Simulation summary

- monoclinic Ge₄SSe₃ (P2₁/m, no. 11): rVV10 hole mass (harmonic mean over directions) 0.505 m_e, shear modulus (Hill average) 15.31 GPa, Young's modulus (Hill average) 38.96 GPa, Poisson's ratio (Hill average) 0.272
- cubic Cu₃AsS₄ (P-43m, no. 215), Ag dopant on a Cu site, 1 in 12: r²SCAN lattice constant a 5.290 Å, mean distance from the doped site to its 4 nearest neighbours 2.481 Å, change in volume per atom 1.928 %
- hexagonal V₂W (P6₃/mmc, no. 194), (10-10) surface, 12.7 Å film: r2SCAN+SOC surface energy 3.1 J/m²
- BaCaZnAs2 (Cmc21), (010) surface, 8.5 Å film: r²SCAN electron affinity 1.5 eV
- W4S7Te (Pm): HSE06+D3(BJ) calculated widest gap near the Fermi level 1.296 eV, calculated gap between filled and empty levels 1.296 eV
- SnO2 (Pnma): MS0 (remark: doubtful: it includes the strain energy of another functional's geometry) formation energy -1.7 eV per atom; vs measured: SnO2 (tetragonal, P42/mnm): formation enthalpy = -580.7 kJ/mol (298 K)
- rhombohedral Al₆C₃N₂ (R-3m, no. 166), H dopant on a C site (4-fold site), 1 in 9: PBEsol lattice constant a 3.219 Å, lattice constant c 41.05 Å, mean distance from the doped site to its 4 nearest neighbours 2.064 Å, change in volume per atom -0.654 %
- TiMo2SiC4 (P3m1), (11-20) surface, 6.6 Å film: r²SCAN electron affinity 4.2 eV
- orthorhombic Zr₂Ru₂IrRh₃ (Fmmm, no. 69): r²SCAN mean distance from Rh to its 12 nearest neighbours 2.786 Å
- tetragonal ZrMoAl₆ (P4/mmm, no. 123): PBEsol+U density of states within about 0.4 eV of the Fermi level 0.252 states/eV per atom
- rhombohedral tin(IV) sulfide (SnS₂) (R-3m, no. 166), Hf dopant on a Sn site (site 2 of 2), 1 in 12: HSE06+D3(BJ) calculated widest gap near the Fermi level 1.668 eV, calculated gap between filled and empty levels 1.668 eV; vs measured: undoped SnS2 (P-3m1): band gap = 2.34 eV (indirect absorption edge at 5-300 K)
- monoclinic RuIr₃ (C2/m, no. 12), neutral Ir vacancy (site 1 of 3), 32-atom cell, Ir-rich: MACE-MPA-0 (machine-learned potential) formation energy 2.3 eV